* Hf2ZrTa3Cr6 (Cmmm): PET-OMat-S (machine-learned potential) V/N 16 Å^3/atom
* ZrNb2N3 (P4/nmm): HISS V/N 11 Å^3/atom
* Al3InS6 (Cm): r²SCAN V/N 26 Å^3/atom
* TiRu (Cmmm): PBEsol V/N 14 Å^3/atom; vs measured: TiRu (Pm-3m): volume = 14.42 Å³/atom (diffraction)
* KRbAuBr3Cl (Pm): HSE06 V/N 36 Å^3/atom
* Pt2PdSn (P4/mmm): HSE03 V/N 16 Å^3/atom
* MgHg3S2Te2 (R3m): LDA V/N 29 Å^3/atom
* Cd6S2Te3Se (Cm): PBEsol V/N 30 Å^3/atom
* Ca2Zn (I4/mcm): r2SCAN+rVV10 V/N 31 Å^3/atom
* monoclinic SiAs (C2/m), under 6 GPa pressure: rev-vdW-DF2 V/N 20 Å^3/atom
* Sb3AlN3As (Pm): PET-MAD-S 1.6 (machine-learned potential) V/N 19 Å^3/atom
* Al3PAs2 (I-4m2), under 1 GPa pressure: PBEsol V/N 22 Å^3/atom